Simulation summary

Ca2MgO3 (P-3m1) by HSE06 hybrid DFT => computed band gap 5.7 eV
SrMo2Si2C (P4/mmm), [100], [001] shear strain component = +2.4% by HSE06 hybrid DFT (remark: without LO-TO splitting) => highest zone-center phonon 547 cm⁻¹
K2CaMgAs2 (P-4m2) by GGA-PBEsol (remark: without LO-TO splitting) => highest zone-center phonon 255 cm⁻¹
ScZn2Ga (P4/mmm) by optB86b-vdW => volume 16 Å³ per atom
SnPb3 (Pm-3m) by LAK (remark: doubtful) => energy of mixing from Pb and Sn in the Fm-3m structure -4.554 meV/atom, transverse speed of sound in a polycrystal 0.981 km/s, elastic Debye temperature 102.0 K
Nb2GaP (R-3m), on the lattice of Zr2GaP by r2SCAN meta-GGA => resistivity times mean free path, ρλ (in the basal plane) 11.86 10⁻¹⁶ Ω m², resistivity times mean free path, ρλ (along c) 12.08 10⁻¹⁶ Ω m²
Ti3Se2Te4 (P-3m1) by r2SCAN+D3(BJ) (remark: without LO-TO splitting) => highest zone-center phonon 295 cm⁻¹
In5N3As2 (R-3m) by PET-OMat-S (machine-learned potential) (remark: without LO-TO splitting) => highest zone-center phonon 397 cm⁻¹
Nb6SbAl (Pm-3) by r2SCAN+D3(BJ)+SOC => volume 18 Å³ per atom
Cu4Fe2SiGeS8 (Pm) by BEEF-vdW => magnetic moment 0.5 μB per atom
SrLi2Al3 (P6/mmm) by PET-MAD-S 1.6 (machine-learned potential) => elastic constant C44 37.90 GPa, Poisson's ratio (Hill average) 0.177, longitudinal speed of sound in a polycrystal 5.895 km/s, transverse speed of sound in a polycrystal 3.694 km/s, elastic Debye temperature 440.7 K
LaTiNi2 (Amm2) by r2SCAN meta-GGA => volume 18 Å³ per atom
half-Heusler TiPdGe by r2SCAN meta-GGA => computed band gap 0.7 eV
Ca3GaO (Pm-3m), +1.6% biaxial strain parallel to (001), zero out-of-plane strain by r2SCAN meta-GGA (remark: without LO-TO splitting) => highest zone-center phonon 306 cm⁻¹
BaAgPO4 (I-4) by GGA-PBEsol => computed smallest direct gap 2.730 eV
InGa3SbAs3 (Amm2) by r2SCAN+D3(BJ) => volume 25 Å³ per atom
NbRhGe (F-43m) by vdW-DF-cx => computed smallest direct gap 0.989 eV
Zr2TiZn (P4_2/mmc), lattice parameters set to Zr2TiAu values by GGA-PBEsol => resistivity from phonons at 300 K (in the basal plane) 44.22 μΩ cm, resistivity from phonons at 300 K (along c) 53.06 μΩ cm, electron-phonon coupling constant λ 0.481, electrons' mean free path at 300 K 4.199 nm
K2AgSb (Cmcm) by vdW-DF3-opt1 => volume 33 Å³ per atom; vs lab value: K2AgSb (C2221): volume = 33.97 Å³/atom (diffraction)
NaBeN (Cmce) by PET-OMat-S (machine-learned potential) => formation energy -0.7 eV per atom
L12 Au3Cu, biaxial ε_∥ = +2%, (110) plane by mBEEF => volume 16 Å³ per atom; vs lab value: unstrained Au3Cu (Pm-3m): volume = 15.58 Å³/atom (diffraction)
CsMgSbBr6 (P312) by r2SCAN meta-GGA => computed band gap 3.4 eV
SnPS3 (R-3), ε_[11-20] = -2%, uniaxial by rVV10 => energy relative to the unstrained cell 0.227 meV/atom, uniaxial stress, positive in tension -0.155 GPa
Cu3Zn (P4/mmm) by DFT-LDA => density of states within about 0.2 eV of the Fermi level 0.283 states/eV per atom, mean Fermi velocity 9.849 10⁵ m/s
Ca2Rh (I4/mcm) by BEEF-vdW => density of states within about 0.2 eV of the Fermi level 0.603 states/eV per atom
ZrSnSSe3 (P3m1) by PET-MAD-S 1.6+D3(BJ) (machine-learned potential) => volume 25 Å³ per atom
CsAlC2O6 (R-3) by mTASK => computed band gap 6.9 eV
CaHfGa (P4/nmm) by r2SCAN meta-GGA => density of states within about 0.2 eV of the Fermi level 0.609 states/eV per atom, Drude plasma energy (mean over directions) 2.881 eV, Drude plasma energy (in the basal plane) 3.355 eV, Drude plasma energy (along c) 1.546 eV, resistivity times mean free path, ρλ (mean over directions) 22.04 10⁻¹⁶ Ω m², resistivity times mean free path, ρλ (in the basal plane) 16.45 10⁻¹⁶ Ω m²
BaGa2Sb (P4mm) by r2SCAN meta-GGA => formation energy -0.5 eV per atom
CaTiIrIn (F-43m) by PET-OMat-S (machine-learned potential) (remark: without LO-TO splitting) => highest zone-center phonon 253 cm⁻¹
ZrNbSi2Sb2 (P4mm) by r2SCAN meta-GGA => lowest optical phonon at the zone centre (negative if imaginary) 110.5 cm⁻¹
NbRuRhCu (Pmmm) by MACE-MPA-0 (machine-learned potential) => shear modulus (Hill average) 100.9 GPa, Young's modulus (Hill average) 267.7 GPa, Poisson's ratio (Hill average) 0.326, longitudinal speed of sound in a polycrystal 6.117 km/s, transverse speed of sound in a polycrystal 3.107 km/s, elastic Debye temperature 427.0 K